{"formula": "NbHf5C6", "sg": "P-3m1, #164", "case": "Nb-site Sn, 1 in 4", "xc": "PET-MAD-S 1.6 (machine-learned potential)", "ΔE_sub [eV]": 4.44}
{"formula": "orthorhombic perovskite calcium zirconate", "xc": "SevenNet-l3i5 (machine-learned potential)", "enthalpy of formation [eV/atom]": -3.25, "experiment": "formation enthalpy = -1767 kJ/mol (298 K, Kubaschewski's thermochemical tables)"}